We ran vdW-DF-cx on cubic Fe4PdTa [F-43m, No. 216] and found that its electronic density of states near the Fermi level (within about 0.2 eV) is 1.068 states/eV per atom, its spin polarization near EF is -39.21 % and its highest spin magnetic moment among all atomic sites is 1.898 μB.
When cubic Nb3Rh [Pm-3n, No. 223] (+2% biaxial strain in the (111) plane) is calculated with DFT (r2SCAN), the electronic density of states near the Fermi level (within about 0.2 eV) is 0.681 states/eV per atom, the strain energy per atom is 11.96 meV per atom and the mean in-plane stress σ∥ (positive = tensile) is 5.417 GPa.
When tetragonal B2CNi2Y [I4/mmm, No. 139] (-1.2% biaxial strain in the (100) plane) is calculated with DFT (r2SCAN), the electronic density of states near the Fermi level (within about 0.2 eV) is 0.467 states/eV per atom, the Drude ħω_p (rms average over x, y and z) is 4.758 eV, the direction-averaged ρλ is 9.943 10⁻¹⁶ Ω m², the strain energy per atom is 2.548 meV per atom and the mean in-plane stress σ∥ (positive = tensile) is -3.521 GPa. Experimentally, unstrained B2CNi2Y (I4/mmm) has a plasma energy of 4.25 eV (by reflectance and electron energy loss).
We ran r2SCAN+SOC on L10 RhV and found that its electronic density of states near the Fermi level (within about 0.2 eV) is 1.042 states/eV per atom.
When tetragonal HgPdTa [P4/nmm, No. 129] (on the lattice of HgHfPd) is calculated with optB88-vdW, the electronic density of states near the Fermi level (within about 0.2 eV) is 0.797 states/eV per atom.
When NiB [P63/mmc] is calculated with DFT (LDA), the electronic density of states near the Fermi level (within about 0.2 eV) is 0.573 states/eV per atom and the mean magnitude of the group velocity on the Fermi surface is 3.899 10⁵ m/s.
We ran DFT-PBEsol on monoclinic GaZnZr [C2/m, No. 12] (on the lattice of ZrAuGa) and found that its electronic density of states near the Fermi level (within about 0.2 eV) is 0.371 states/eV per atom, its Drude ħω_p (rms average over x, y and z) is 3.228 eV and its direction-averaged ρλ is 21.97 10⁻¹⁶ Ω m².
When tetragonal HfNi2Si2 [I4/mmm, No. 139] is calculated with DFT-PBEsol, the electronic density of states near the Fermi level (within about 0.2 eV) is 0.530 states/eV per atom, the Drude ħω_p (rms average over x, y and z) is 5.387 eV, the intraband plasma frequency ωp (E ∥ ab) is 4.700 eV, the ħω_p,c is 6.547 eV, the direction-averaged ρλ is 9.656 10⁻¹⁶ Ω m² and the ab-plane ρ × λ is 11.72 10⁻¹⁶ Ω m².
When trigonal CCuNb2S2 [P3m1, No. 156] (-1% biaxial strain in the (11-20) plane) is calculated with TM, the electronic density of states near the Fermi level (within about 0.2 eV) is 0.263 states/eV per atom.
When CoPt2Al4 [R-3m] (+2.4% biaxial strain in the (0001) plane, other dimensions held) is calculated with DFT (r2SCAN), the electronic density of states near the Fermi level (within about 0.2 eV) is 0.165 states/eV per atom, the strain energy per atom is 20.55 meV per atom and the mean in-plane stress σ∥ (positive = tensile) is 8.906 GPa.
We ran N12 on tetragonal In2Pt [I4/mcm, No. 140] (on the lattice of RhIn2) (remark: doubtful) and found that its electronic density of states near the Fermi level (within about 0.2 eV) is 0.454 states/eV per atom.
We ran r2SCAN+SOC on hexagonal CGeTaZr [P-6m2, No. 187] and found that its electronic density of states near the Fermi level (within about 0.2 eV) is 0.493 states/eV per atom.
When tetragonal Ca4GaSb [P4/mmm, No. 123] is calculated with v2-sregTM, the electronic density of states near the Fermi level (within about 0.2 eV) is 0.377 states/eV per atom.
We ran DFT (r2SCAN) on hexagonal Ge2Mo3SiTi3 [P-62m, No. 189] (+2% uniaxial strain along [0001], other dimensions held) and found that its electronic density of states near the Fermi level (within about 0.2 eV) is 0.823 states/eV per atom, its strain energy per atom is 5.205 meV per atom and its tension-positive uniaxial stress is 5.153 GPa.
We ran hybrid DFT (HSE06) on cubic CrMo3 [Pm-3n, No. 223] and found that its electronic density of states near the Fermi level (within about 0.2 eV) is 0.272 states/eV per atom.
When trigonal MgY2Zn6 [P-3m1, No. 164] is calculated with hybrid DFT (HSE06), the electronic density of states near the Fermi level (within about 0.2 eV) is 0.583 states/eV per atom.
We ran DFT (r2SCAN) on IrCuAl6 [P4/mmm] and found that its electronic density of states near the Fermi level (within about 0.2 eV) is 0.348 states/eV per atom.
We ran TM on tetragonal AgGaPt2 [P4/mmm, No. 123] and found that its electronic density of states near the Fermi level (within about 0.2 eV) is 0.231 states/eV per atom and its mean magnitude of the group velocity on the Fermi surface is 10.47 10⁵ m/s.
We ran AM05 on monoclinic ordered CuFeTe1.5S0.5 [C2, No. 5] (remark: not the ground state) and found that its electronic density of states near the Fermi level (within about 0.2 eV) is 0.825 states/eV per atom, its spin polarization near EF is -20.29 % and its highest spin magnetic moment among all atomic sites is 2.273 μB.
We ran r2SCAN+rVV10 on TiWC2 [R3m] and found that its electronic density of states near the Fermi level (within about 0.2 eV) is 0.051 states/eV per atom.
When orthorhombic CCo2 [Pnnm, No. 58] (+2.4% uniaxial strain along [100]) is calculated with hybrid DFT (HSE06), the electronic density of states near the Fermi level (within about 0.2 eV) is 0.486 states/eV per atom, the strain energy per atom is 3.949 meV per atom and the tension-positive uniaxial stress is 6.143 GPa.
When orthorhombic AuBa2Pt [Amm2, No. 38] (at 6 GPa) is calculated with DFT (r2SCAN), the electronic density of states near the Fermi level (within about 0.2 eV) is 0.532 states/eV per atom and the mean magnitude of the group velocity on the Fermi surface is 5.463 10⁵ m/s.
When hexagonal OZr (+1.8% shear strain between [0001] and [1-100]) is calculated with hybrid DFT (HSE06), the electronic density of states near the Fermi level (within about 0.2 eV) is 0.017 states/eV per atom, the strain energy per atom is 1.863 meV per atom and the τ is 2.612 GPa.
We ran HSE12s on monoclinic In8PbSn [C2/m, No. 12] (-0.8% biaxial strain in the (010) plane) and found that its electronic density of states near the Fermi level (within about 0.2 eV) is 0.403 states/eV per atom and its mean in-plane stress σ∥ (positive = tensile) is -0.422 GPa.